Calculated properties

Formula, Symmetry, System, measured, Method, Remark, Result
TlPaO₃, Pm3̄m, -, -, HSE06, -, bulk modulus in HSE06 153 GPa; shear modulus in HSE06 64 GPa; Young's modulus in HSE06 169 GPa
ZrNb2C2, R-3m, -, -, PBEsol, -, density 7.47 g/cm³; energy above competing phases 20 meV/atom; states at Fermi level 0.25 per eV per atom
bilayer ruthenate Ca₃Ru₂O₇, -, -, -, "PBEsol+DMFT at 600 K, paramagnetic", -, "mass enhancement by DMFT 3.51; electronic heat capacity coefficient γ by DMFT, per formula unit 116.2 mJ/(mol K²); largest instantaneous local moment along one axis by DMFT 1.96 μB; paramagnet's largest lasting local moment along one axis by DMFT 1.46 μB; gap of the paramagnet by DMFT 0.0 eV"
Mo₂MnB₂, P4/mbm, (301)-oriented surface, -, r²SCAN, -, surface energy 3.24 J/m2
minyulite (KAl₂(PO₄)₂F·4H₂O), -, -, density = 2.44 g/cm³ (orthorhombic), r2SCAN+rVV10, -, density 2.53 g/cm³; energy above competing phases -7 meV/atom; cohesive energy 4.77 eV/atom
chalcopyrite MgSiP₂, -, (110)-oriented surface, -, r²SCAN, -, ionization potential 5.64 eV
beta-Ga₂O₃, -, -, "volume = 10.44 Å³/atom (273 K, diffraction)", HSE06, -, volume 10.5 Å³/atom
GdMg5Sb4, P-3m1, -, -, r²SCAN, -, bulk modulus 48 GPa
Zn₂Sn₂AsP₃, C2, (101̄)-oriented surface, -, r²SCAN, -, surface energy 0.87 J/m2
Sc₇Tl₃, Cmmm, -, -, r²SCAN, the magnetic order is undecided, magnetic moment 0.00 μB/atom
NaDyTi₂O₆, Pmn2₁, (210)-oriented surface, -, r2SCAN+U, -, surface energy 1.23 J/m2
Ba₂P₇I, P2₁/m, -, -, r²SCAN, -, magnetic moment 0.00 μB/atom
TiV₂O₄, Imma, -, -, r2SCAN+U, -, bulk modulus 190 GPa
alpha-SnS, Pnma, -, -, "G₀W₀@r2SCAN, before the exciton", -, "computed band gap by G0W0, before the exciton 1.37 eV"
LiBi4Nb3O14, C2/c, -, -, G₀W₀@r2SCAN (with r2SCAN's spin-orbit coupling added), -, computed least direct gap by G0W0 with spin-orbit coupling 4.18 eV; computed excess of the least direct gap over the band gap by G0W0 with spin-orbit coupling 0.05 eV
CsK₂Au₃Sb₂, R3̄m, (0001)-oriented surface, -, r2SCAN+rVV10, -, surface energy 0.33 J/m2